Calculations on Sn2Si4CGe5 in P1 with GFN1-xTB (tight binding) yield a V/N of 22.0 A^3/atom.
Calculations on Pb2IrMnY2 in P-4m2 with PBEsol yield a formation energy from the elements of -0.31 eV per atom.
Calculations on Cd2SeTe in R3m (-1% biaxial strain in the (0001) plane) with HSE06@PBE yield a computed minimum direct energy gap of 0.781 eV.
With PBEsol, we obtain for zircon lutetium orthovanadate (+4.5% uniaxial strain along [001]) a computed E_gap of 2.73 eV. When LuVO4 (I41/amd) is measured, the optical gap is 3.76 eV (at an unstated temperature, by optical absorption, on a single crystal).
Calculations on Ti2TaNbB8 in Pmmm (-1.5% biaxial strain in the (100) plane) with PBEsol yield a density of states N(E) averaged over approximately E_F ± 0.4 eV of 0.238 states/eV per atom, a strain energy per atom of 8.667 meV atom⁻¹ and a half-trace of the in-plane stress tensor (compression negative) of -10.72 GPa.
With MACE-MPA-0 (machine-learned potential), we obtain for SnGe7 in Pmm2 a formation energy from the elements of 0.03 eV per atom.
Calculations on Ru2Nb3N5 in R-3m with PBE yield an a of 3.202 Å, a c-axis length of 35.29 Å, a ρ of 8.761 g/cc, a mean nearest-neighbor separation of 2.153 Å, a minimum first-shell distance around N of 2.073 Å and a distance from nitrogen to the furthest atom in its first coordination sphere of 2.266 Å.
Calculations on Al2GaB3N6 in Amm2 (at 3 GPa) with PBE+D3(BJ) yield a distance from boron to the furthest atom in its first coordination sphere of 1.669 Å and a relative volume change of -7.283 %.
With PBEsol, we obtain for ZnS in P63mc (+1% biaxial strain in the (0001) plane) a strain perpendicular to the (0001) plane of -0.649 %.
With LDA, we obtain for AlGaO3 in R3c an electron band mass of 0.35 mₑ.
Calculations on Ba2ZrPbO6 in I4/m (+1.6% biaxial strain in the (001) plane) with PBEsol (remark: doubtful) yield a reciprocal of the direction-averaged inverse hole effective mass of 2.400 mₑ.
With PBE, we obtain for AlGa5N6 in Cm (-1.2% uniaxial strain along [010]) a V/N of 11.5 A^3/atom.
Calculations on CaGa2 in P6/mmm with PBE+D3 yield a density of states N(E) averaged over approximately E_F ± 0.2 eV of 0.449 states/eV per atom and an average v_F of 6.916 10⁵ m/s.
With PBEsol, we obtain for K2CrAgBr6 in Fm-3m a magnetic moment of 0.30 μB per atom.
With PBEsol, we obtain for cubic STO in Pm-3m (-1.2% uniaxial strain along [110]) an electron band mass of 0.54 mₑ. As measured, SrTiO3 (Pm-3m) has an electron mass of 1.5 mₑ (a cyclotron mass, at a low temperature, by quantum oscillations, on electron-doped single crystals).
With r2SCAN, we obtain for In8N5P3 in P3m1 a V/N of 19.0 A^3/atom.